Simulation summary

Ni4Zn, (110) film, about 12 Å thick ({210} on the underlying cubic axes), with Co for the outermost Ni by BEEF-vdW => theoretical energy band gap 0.00 eV
CdSiO3 in R-3 by HSE06 => mean atomic volume 10.4 Å^3/atom [measured: CdSiO3 (P21/c): volume 12.62 Å³/atom (293 K, diffraction)]
TaIr2Ga in I4/mmm by r²SCAN-L => formation energy from the elements -0.61 eV atom⁻¹
Sc3FeC3 in Cmcm, orthorhombic, iron-site molybdenum (Mo_Fe), 1 out of 4 by HSE06 (remark: doubtful) => substitution energy E_sub -1.05 eV
GaAl3PAs3 in Pmm2, orthorhombic, gallium-site indium (In_Ga), 1 out of 4 by r²SCAN+D3(BJ)-ATM => theoretical width of the largest electronic gap close to E_F 1.701 eV, theoretical ε(lowest unoccupied) − ε(highest occupied) 1.701 eV
Fe4Co3Pd in I41/amd, tetragonal by EAM (force field) => lowest zone-center optical phonon frequency (negative if imaginary) 80.73 1/cm
Ni3CuAl2 in P4/mmm, tetragonal by HISS => theoretical energy band gap 0.00 eV
Ag2In2GeSe6 in Cc, monoclinic, germanium-site bismuth (Bi_Ge), 1 out of 4 by r²SCAN+D3(BJ) (remark: doubtful: it includes the strain energy of another functional's geometry) => substitution energy E_sub 1.84 eV
HgTl2SnI4(010) in C2/m, monoclinic, 7.0 Å thick layer by HSE06 => mean nearest-neighbor separation 3.254 Å, separation of the film's two opposite outermost atomic planes 4.707 Å, minimum distance between any two atoms 3.009 Å
TaAlSi(0001) in P3212, trigonal, 6.7 Å thick layer by PBEsol => work function 4.06 eV
Mg7HgS2Te6 in Pm, monoclinic by PET-OMat-S (machine-learned potential) => formation energy from the elements -0.87 eV atom⁻¹
Mg2PdSn2(001) in I41/amd, tetragonal, 9.8 Å thick layer by PET-OMAD-S (machine-learned potential) => surface energy γ 0.71 J m-2
HfZrVTe6 in Cm, monoclinic by PBEsol+DMFT => maximum long-time d-shell magnetic moment in the paramagnetic phase 1.938 μB, maximum instantaneous local moment of a d shell 2.477 μB, ratio of the quasiparticle effective mass to the band mass 2.692
MnPt7Ge2 in I4/mmm, (100) surface, 5.9 Å film by HSE06 (remark: doubtful: it includes the strain energy of another functional's geometry) => surface energy γ 1.70 J m-2
TaSe2 (tantalum(IV) selenide) in R-3m, rhombohedral, nanosheet, 2L by vdW-DF2 => theoretical energy band gap 0.00 eV [measured: bulk TaSe2 (2H, P63/mmc): band gap 0 eV (a metal, no gap)]
Mg3SSe2(100) in Immm, orthorhombic, 5.7 Å thick layer by HSE06 => ionization potential (IP) 5.12 eV
Ga4Al3N5P2 in Cm, monoclinic, gallium-site silicon (Si_Ga) (site 3 of 4), 1 out of 8 by r²SCAN => unit-cell parameter a 24.87 Å, length of lattice vector b 3.321 Å, c lattice constant 4.475 Å, avg. dopant–NN distance (4 neighbors) 1.799 Å, per-atom volume change ΔV/V_0 -2.072 %
Zr2ZnAl in I4/mmm, (100) surface, 6.4 Å film by PBEsol => surface energy γ 1.74 J m-2
Sc3MnS6 in R3, rhombohedral, scandium-site yttrium (Y_Sc) (site 1 of 3), 1 out of 9 by MACE-MPA-0 (machine-learned potential) => substitution energy E_sub -0.32 eV
Pt2PdSi4 in R-3m, rhombohedral by GAM (remark: doubtful: it includes the strain energy of another functional's geometry) => formation energy from the elements -0.34 eV atom⁻¹
SrP in P-62m, hexagonal, phosphorus-site selenium (Se_P) (site 1 of 2), 1 out of 18 by MACE-MPA-0 (machine-learned potential) => substitution energy E_sub -0.56 eV
Ca2Pt4Zn3Ga in P-4m2, tetragonal, neutral calcium self-interstitial (Ca_i), 30-atom simulation cell by r²SCAN+SOC => mean density of states in a window of roughly ±0.4 eV centred on E_F 0.337 states/eV per atom
MgVO3 in Cmcm, Ir substituting for V, 1 in 6 by PBEsol+DMFT => maximum long-time d-shell magnetic moment in the paramagnetic phase 1.016 μB, maximum instantaneous local moment of a d shell 1.599 μB
La8SnSb3Te4 in R-3m, rhombohedral, neutral tellurium-site vacancy (V_Te) (site 1 of 2), 32-atom supercell, referenced to the pure elements by MACE-MPA-0 (machine-learned potential) => formation enthalpy 4.05 eV